DFT (PBEsol) predicts that AlB2-type MgB2 has a density of states within about 0.4 eV of the Fermi level of 0.228 states/eV per atom, a shear modulus (Hill average) of 120.0 GPa, a Young's modulus (Hill average) of 284.6 GPa, an elastic constant C11 of 425.0 GPa, an elastic constant C12 of 60.28 GPa and an elastic constant C13 of 44.48 GPa. When MgB2 (P6/mmm) is measured, the shear modulus is 115.3 GPa (ceramic, resonant ultrasound spectroscopy) and the Young's modulus is 272.5 GPa (ceramic, resonant ultrasound spectroscopy). DFT (PBEsol) predicts that tetragonal La3LuLi4O4 (I4mm) has a density of states within about 0.4 eV of the Fermi level of 0.515 states/eV per atom. r²SCAN+SOC gives NbPd2 (Fmmm) a density of states within about 0.4 eV of the Fermi level of 0.603 states/eV per atom. hybrid DFT (HSE06) gives orthorhombic Ti6HfNb2In3 (Cmmm) a density of states within about 0.4 eV of the Fermi level of 0.746 states/eV per atom. HSE06+D3(BJ) gives monoclinic HfZr3SeTe7 (Pm) a density of states within about 0.4 eV of the Fermi level of 0.183 states/eV per atom. DFT (LDA) predicts that trigonal Au3Ga3S3Te2Se (P31m) has a density of states within about 0.4 eV of the Fermi level of 0.371 states/eV per atom. AM05 gives orthorhombic WRhO4 (Cmmm) a density of states within about 0.4 eV of the Fermi level of 0.280 states/eV per atom. DFT (PBEsol) gives monoclinic Ga4Al2N4SbP (Cm) a density of states within about 0.4 eV of the Fermi level of 0.138 states/eV per atom, a shear modulus (Hill average) of 57.18 GPa, a Young's modulus (Hill average) of 147.7 GPa, a highest zone-centre vibration of the computed cell of 656.4 cm⁻¹, a Poisson's ratio (Hill average) of 0.291 and a Vickers hardness (empirical estimate) of 8.635 GPa. HSE12s gives monoclinic TaPt5 (P2/m) a density of states within about 0.4 eV of the Fermi level of 0.546 states/eV per atom. vdW-DF3-opt2 predicts that trigonal GeTeSe (P3m1) has a density of states within about 0.4 eV of the Fermi level of 0.607 states/eV per atom. DFT (r2SCAN) predicts that Cu3In3SeS5 (P31m) has a density of states within about 0.4 eV of the Fermi level of 0.132 states/eV per atom, a shear modulus (Hill average) of 21.33 GPa, a Young's modulus (Hill average) of 57.85 GPa, an elastic constant C11 of 98.09 GPa, an elastic constant C12 of 55.51 GPa and an elastic constant C13 of 41.74 GPa. DFT (PBEsol) predicts that orthorhombic SrLaCu4Si4 (Cmmm) has a density of states within about 0.4 eV of the Fermi level of 0.328 states/eV per atom, a shear modulus (Hill average) of 66.09 GPa, a Young's modulus (Hill average) of 164.2 GPa, a highest zone-centre vibration of the computed cell of 370.0 cm⁻¹, a Poisson's ratio (Hill average) of 0.243 and a longitudinal speed of sound in a polycrystal of 5.747 km/s. DFT (r2SCAN) gives orthorhombic LiMg3La2Pd4 (C222) a density of states within about 0.4 eV of the Fermi level of 0.469 states/eV per atom, a highest zone-centre vibration of the computed cell of 362.9 cm⁻¹ and an energy of mixing from Mg2LaPd2 and Li2LaPd2 in the I4/mmm structure of -3.767 meV/atom. OFR2 gives orthorhombic TaPd2Al (Cmmm) a density of states within about 0.4 eV of the Fermi level of 0.595 states/eV per atom. WC gives hexagonal BaPtSn (P-6m2) a density of states within about 0.4 eV of the Fermi level of 0.822 states/eV per atom. DFT (LDA) gives orthorhombic Nb6Cd3Ag (Amm2) a density of states within about 0.4 eV of the Fermi level of 0.664 states/eV per atom. DFT (PBEsol) gives orthorhombic Nb3W2 (Fmmm) a density of states within about 0.4 eV of the Fermi level of 0.859 states/eV per atom and a highest zone-centre vibration of the computed cell of 248.0 cm⁻¹. optB86b-vdW gives monoclinic NaNiO2 (P21/c) a density of states within about 0.4 eV of the Fermi level of 0.318 states/eV per atom, a spin polarisation near the Fermi level of 72.14 % and a largest spin moment on one atom of 0.709 μB. When NaNiO2 (monoclinic Jahn-Teller distorted layered structure, C2/m) is measured, the ordered moment is 1 μB (powder, for Ni, neutron diffraction). PBEsol+SOC gives monoclinic Fe2CoPt6Ni3 (C2/m) a density of states within about 0.4 eV of the Fermi level of 1.132 states/eV per atom, a largest spin moment on one atom of 3.092 μB and a largest orbital moment on one atom, in size of 0.117 μB. r²SCAN-L gives monoclinic Ga3AlN2SbP (Cm) a density of states within about 0.4 eV of the Fermi level of 0.214 states/eV per atom. DFT (r2SCAN) predicts that In2TeN (P4/mmm) has a density of states within about 0.4 eV of the Fermi level of 0.268 states/eV per atom. AM05 predicts that orthorhombic Y2Ti3MnAl4C2 (Fmmm) (remark: not the ground state) has a density of states within about 0.4 eV of the Fermi level of 0.642 states/eV per atom, a spin polarisation near the Fermi level of 12.91 % and a largest spin moment on one atom of 1.924 μB. LAK predicts that tetragonal Mn2GeSiAs4 (I-4) (remark: not the ground state) has a density of states within about 0.4 eV of the Fermi level of 0.068 states/eV per atom, a spin polarisation near the Fermi level of 4.21 % and a largest spin moment on one atom of 4.362 μB. vdW-DF-cx predicts that cubic Hf3ZrC4 (Pm-3m) has a density of states within about 0.4 eV of the Fermi level of 0.147 states/eV per atom.